Calculated properties

formula; space group; system; functional; result; lab value
ThTc2O6; Pnma; -; DFT-r2SCAN; "density 7.77 g/cm³; energy above competing phases 51 meV/atom; cohesive energy 6.40 eV/atom"; -
Fe3GaIr4; P4/mmm, tetragonal; -; DFT-r2SCAN; "shear modulus 91 GPa; Young's modulus 243 GPa"; -
BFePd3; Pm-3m, cubic; -; DFT-r2SCAN; formation energy 0.03 eV per atom; -
AgGaS2; I4/mcm, tetragonal; -; DFT-r2SCAN; "density 5.20 g/cm³; energy above competing phases 165 meV/atom; cohesive energy 3.37 eV/atom"; AgGaS2 (chalcopyrite, I-42d): density 4.72 g/cm³ (X-ray)
Fe4Si2TiZn; P4/mmm, tetragonal; (100) surface; DFT-r2SCAN; surface energy 1.96 J/m²; -
BBeO5ScSr; Cm, monoclinic; -; DFT-r2SCAN; volume 10.2 Å³ per atom; -
Fe3O4; Cc, monoclinic; transition: Néel; HSE06 fit to orders, Monte Carlo; Néel temperature by the fit to orders in HSE06 501 K; -
GeS8V4; F-43m, cubic; -; r2SCAN+rVV10; "density 3.84 g/cm³; cohesive energy 4.78 eV/atom"; density 3.932 g/cm³ (cubic, calculated from X-ray cell)
BeCu2HgO5; Cmcm, orthorhombic; -; r2SCAN+rVV10; net magnetic moment 0.00 μB per atom; -
AlB2Fe2; I4_1/amd, tetragonal; -; DFT-r2SCAN; volume 9.1 Å³ per atom; AlB2Fe2 (Cmmm): volume 9.28 Å³/atom (diffraction)
B7H36P7Si6; P2, monoclinic; -; DFT-r2SCAN; formation energy -0.10 eV per atom; -
AlInSSe2; Cc, monoclinic; -; DFT-r2SCAN; volume 26.6 Å³ per atom; -
PtRh2Se5; C2/c, monoclinic; -; r2SCAN+rVV10; formation energy -0.39 eV per atom; -
FNSSrZr; P4/nmm, tetragonal; -; AFQMC on cohesion (with the RPA's size correction); "cohesive energy by AFQMC 6.01 eV per atom; share of the cohesive energy that comes from correlation 32 %"; -
fluorite O2Zr; -; (331) surface; DFT-r2SCAN; surface energy 1.23 J/m²; O2Zr (monoclinic, P21/c): mean surface energy 3.4 J/m² (surface enthalpy, anhydrous surface, averaged over facets, calorimetry on nanoparticles)
anatase-type IrO2; -; -; DFT-r2SCAN; formation energy -0.63 eV per atom; IrO2 (TiO2 type, P42/mnm): formation enthalpy -57.7 kcal/mol (298 K)